At the r2SCAN level, a neutral Pt_Ge center in Pt7Ge [Fm-3m] (32-atom simulation cell) shows an average outward displacement of the defect's nearest neighbors of 0.032 Å and a largest displacement magnitude among host-lattice atoms of 0.032 Å.

According to r2SCAN, the (10-10) surface of Sr6RhSb2 [P-62m] (15.0 Å film) has a surface energy σ of 0.41 J/m².

At the r2SCAN level, a (001) surface slab of Ag8Cu (t_film ≈ 11 Å, surface ∥ parent {311}_cubic) shows a density of states N(E) averaged over approximately EF ± 0.2 eV of 0.281 states/eV per atom.

According to optB88-vdW, Zn2SiO4-V [Imma] has a formation enthalpy of -2.29 eV atom⁻¹. In the lab, Zn2SiO4 (R-3) shows a formation enthalpy of -1636.7 kJ/mol (298 K).

At the HISS level, a Sb_P center (site 3 of 3) in In7NP6 [Cm] (1 of 12 replaced) shows a calculated largest spacing between adjacent energy levels near the Fermi level of 0.490 eV and a calculated energy gap between occupied and unoccupied states of 0.490 eV.

According to PET-OMat-S+D3(BJ) (machine-learned potential), the (110) face of Li2UBr6 [C2/m] (film thickness 11.4 Å) has a surface energy σ of 0.14 J/m².

At the r2SCAN0 level, a Co_Zn center in ZnTe (1 of 27 replaced) (remark: doubtful: the step to a band edge, which was taken from another method's bands, may not hold here) shows a calculated largest spacing between adjacent energy levels near the Fermi level of 3.058 eV and a calculated energy gap between occupied and unoccupied states of 3.058 eV. When undoped ZnTe (F-43m) is measured, the band gap is 2.39 eV (2 K).

According to r2SCAN, a Na_Hf center in 1T-HfTe2 (1 of 9 replaced) has a density of states N(E) averaged over approximately EF ± 0.4 eV of 0.319 states/eV per atom.

At the PBEsol level, a Ti_Sb center in famatinite Cu3SbS4 (1 of 4 replaced) shows a density of states N(E) averaged over approximately EF ± 0.4 eV of 0.398 states/eV per atom.

At the HISS level, the (101) face of SrNi2Si2 [I4/mmm] (film thickness 11.2 Å) shows a density of states N(E) averaged over approximately EF ± 0.2 eV of 0.406 states/eV per atom.

According to r2SCAN, CdSnAsSb [R3m] has a calculated VBM–CBM gap of 0.00 eV.

According to r2SCAN, Pd5InSe [P4/mmm] has an a-axis length of 4.045 Å and a c of 7.075 Å. In the lab, Pd5InSe (P4/mmm) shows a = 4.027, c = 6.983 Å (powder XRD).